Formula	Space group	Case	Theory	Remark	Electron affinity [eV]	experiment
orthorhombic boron arsenide (BAs)	Fmm2, No. 42	2D slab, 1 layer	rVV10	-	4.20	-
(010)-oriented monoclinic In3AlP2As2 surface	Cm, No. 8	6.2 Å film	PBEsol	-	4.76	-
monoclinic aluminum chloride (AlCl3)	C2/m, No. 12	2D slab, 5 layers	PBE+D3(BJ)	-	2.55	-
CuPt-ordered InGaAs2	R3m	(11-20) surface, 4.2 Å film	PBEsol	-	3.66	-
demicheleite-(I) (bismuth sulfoiodide)	-	(010) slab, 4.2 Å film	PBEsol	-	4.15	BiSI (Pnma): electron affinity = 4.3 eV (film, nanostructure, UPS ionisation energy minus optical gap)
(0001)-oriented hexagonal RbSn3 surface	P6_3/mmc, No. 194	10.7 Å film	PBEsol	-	3.34	-
WMoSO3	-	2D slab	PBEsol	doubtful	4.01	-
NbSeSI2	-	2D slab	PBEsol	-	3.81	-
(11-20)-oriented trigonal In3NPAs surface	P3m1, No. 156	7.9 Å film	r2SCAN	-	4.46	-
(11-20)-oriented trigonal GeSi3 surface	P3m1, No. 156	3.8 Å film, hydrogen-capped	PBE0@PBE	-	2.00	-
(100)-oriented tetragonal CuIn2PS2 surface	I-4m2, No. 119	4.0 Å film	HSE06	-	3.82	-
(11-20)-oriented trigonal In2GaAsSb2 surface	P3m1, No. 156	9.0 Å film	LDA	-	4.06	-
monoclinic WMoTe4	Cm, No. 8	2D slab, 2 layers	HSEsol	doubtful	3.76	-
Ga2CS	R3m	(11-20) surface, 3.5 Å film	PBE+D3(BJ)	-	3.92	-
GeI2	-	neutral I-on-Ge antisite in a sheet, 36-atom cell	PBE	-	5.38	-
hexagonal Al2SeS	P6_3mc, No. 186	2D slab, 2 layers	HSE06	doubtful	3.88	-
AlGa3Te4	-	sheet	PBE0@PBE	-	3.31	-
(11-20)-oriented trigonal MgZnO2 surface	P3m1, No. 156	9.8 Å film	PBE	-	3.58	-
(100)-oriented orthorhombic AgCuAs2S2 surface	Pmn2_1, No. 31	7.8 Å film	PBE	-	5.04	-
SnCrTe3	-	2D slab	HSE06	-	4.24	-
triclinic NbSe2Br2	P-1, No. 2	2D slab, 2 layers	HSE06	-	3.89	-
InS	P63/mmc	sheet, 3 layers	HSE06	-	4.32	-
NaLaS2	I41/amd	(110) surface, 8.1 Å film	PBEsol	-	2.33	-
gallium selenide (GaSe)	-	2D slab	revPBE	-	3.25	-
Sn2Ge2Se3Te	Pm	sheet, 2 layers	optB88-vdW	doubtful	3.76	-
(010)-oriented monoclinic InGa3As3Sb surface	Cm, No. 8	8.3 Å film	WC	-	3.98	-
monoclinic Sn2S3Se	Cm, No. 8	2D slab, 1 layer	rev-vdW-DF2	doubtful	5.41	-
(11-20)-oriented trigonal Cd2ZnS3 surface	P3m1, No. 156	8.1 Å film	HSE06+D3(BJ)	-	3.81	-
SnBiSbTe4	R3m	sheet, 1 layer	rev-vdW-DF2	-	4.48	-
(110)-oriented anatase-type zirconia surface	-	7.1 Å film	revPBE	-	2.69	ZrO2 (phase not stated): electron affinity = 2.4 eV
CdI2-type hafnium disulfide	-	2D slab, 1 layer	PBE+D3(BJ)	-	5.14	-
rhombohedral scandium aluminate (ScAlO3)	R3c, No. 161	(11-20) slab, 7.7 Å film	PBE	-	2.85	-